Calculated properties

trigonal Mg4Se3Te (space group P3m1), [1-100] axis strained uniaxially by +0.8%
functional: GGA-PBEsol
static relative permittivity: 7.6

K (space group Im-3m)
functional: GGA-PBEsol
cell volume per atom: 70.9 A^3/atom
expt.: volume = 75.62 Å³/atom (diffraction)

tetragonal LuNi2B2C (space group I4/mmm), [110] axis strained uniaxially by -0.75%
functional: MACE-MPA-0 (machine-learned potential)
ΔE vs. the undeformed cell: 0.558 meV atom⁻¹
uniaxial normal stress (compression negative): -2.281 GPa

trigonal LuTiSeO6 (space group P312), at 12 GPa
functional: GGA-PBE
lattice constant a: 5.003 angstrom
c: 4.548 angstrom
ρ_calc: 6.701 g/cm^3
average nearest-neighbor distance ⟨dNN⟩: 1.928 angstrom
shortest Ti–neighbor distance in the first coordination shell: 1.943 angstrom
distance from Ti to its farthest first-shell neighbor: 1.943 angstrom

tetragonal FeCu (space group I4_1/amd)
functional: GGA-PBE
ρ_calc: 8.387 g/cm^3
average nearest-neighbor distance ⟨dNN⟩: 2.536 angstrom
lattice constant a: 3.682 angstrom
avg. NN distance at the Fe site (12 neighbors): 2.558 angstrom

trigonal SrAlSnH (space group P3m1)
functional: r²SCAN
me*: 0.28 mₑ

orthorhombic GaNbO4 (space group Cmmm)
functional: GGA-PBE
me*: 0.56 mₑ

monoclinic TaPtSe4 (space group C2/m), at 4 GPa
functional: PBE+D3(BJ)
density of states N(E) averaged over approximately EF ± 0.2 eV: 0.566 states/eV per atom

orthorhombic MnNiGe (space group Pnma), uniaxial [010] strain of +3.6%, laterally clamped
functional: GGA-PBE
average nearest-neighbor distance ⟨dNN⟩: 2.417 angstrom
shortest Mn–neighbor distance in the first coordination shell: 2.551 angstrom
distance from Mn to its farthest first-shell neighbor: 3.218 angstrom

trigonal GdLuO3 (space group P3m1)
functional: GGA-PBE
elastic-constant Debye temperature TD: 275.9 K

cubic Ag (space group Fm-3m)
functional: GGA-PBE
incompressibility: 92 GPa
expt.: bulk modulus = 103.6 GPa

Heusler TiRu2Al (space group Fm-3m)
functional: GGA-PBEsol
C44: 102.3 GPa
Poisson's ratio (Voigt–Reuss–Hill average): 0.308
polycrystalline longitudinal sound velocity: 6.569 km s⁻¹
S-wave velocity of the polycrystalline material: 3.460 km s⁻¹
elastic-constant Debye temperature TD: 481.8 K

rhombohedral AgLiCl2 (space group R-3m)
functional: GGA-PBEsol
lowest zone-center optical phonon frequency (negative if imaginary): 82.06 cm^-1

monoclinic KP2BiSe6 (space group P2_1)
functional: r²SCAN
remark: doubtful: it includes the strain energy of another functional's geometry
formation energy per atom: -0.49 eV/atom

Mg4SSeTe2 (space group Cm)
functional: GGA-PBEsol
formation energy per atom: -1.03 eV/atom

rutile FeF2 (space group P4_2/mnm)
functional: mBJ
net magnetization: 0.00 Bohr magnetons per atom
expt.: FeF2 (amorphous): saturation moment per atom = 1.3 μB (film, approximate; saturated at high field, below 21 K, magnetization)

tetragonal Cs3MnF7 (space group P4/mbm)
functional: PBE+U
net magnetization: 0.27 Bohr magnetons per atom

tetragonal FeAu2Ni (space group P4/mmm)
functional: GGA-PBE
cell volume per atom: 14.7 A^3/atom

ReSSe, 2D sheet
functional: GGA-PBEsol
formation energy per atom: -0.20 eV/atom

CsCl-type LuAu, -1% (111) biaxial strain
functional: r²SCAN
density of states N(E) averaged over approximately EF ± 0.2 eV: 0.452 states/eV per atom
Fermi velocity averaged over the Fermi surface: 7.893 10⁵ m/s
ΔE vs. the undeformed cell: 2.805 meV atom⁻¹
mean in-plane stress σ∥ (positive = tensile): -1.800 GPa

FeSe (space group P4/nmm)
functional: LDA
remark: doubtful
cell volume per atom: 17.0 A^3/atom
expt.: volume = 19.65 Å³/atom (293 K, diffraction)

PdNiAgIn2 (space group P3m1), +1.5% biaxial strain in the (0001) plane
functional: GGA-PBEsol
lattice constant a: 4.418 angstrom
c: 5.346 angstrom
ρ_calc: 9.235 g/cm^3
average nearest-neighbor distance ⟨dNN⟩: 2.625 angstrom
shortest Pd–neighbor distance in the first coordination shell: 2.657 angstrom
distance from Pd to its farthest first-shell neighbor: 2.919 angstrom

trigonal CdMnTe2 (space group P-3m1), [0001] axis strained uniaxially by -1%
functional: LDA
Fermi velocity averaged over the Fermi surface: 3.644 10⁵ m/s
spin polarization near EF: -9.54 %
highest spin magnetic moment among all atomic sites: 3.802 Bohr magnetons
ΔE vs. the undeformed cell: 0.319 meV atom⁻¹
uniaxial normal stress (compression negative): -0.272 GPa

monoclinic TaNb4C5 (space group C2/m), uniaxial [010] strain of +3%, laterally clamped
functional: GGA-PBEsol
density of states N(E) averaged over approximately EF ± 0.2 eV: 0.356 states/eV per atom
ΔE vs. the undeformed cell: 16.84 meV atom⁻¹
uniaxial normal stress (compression negative): 16.14 GPa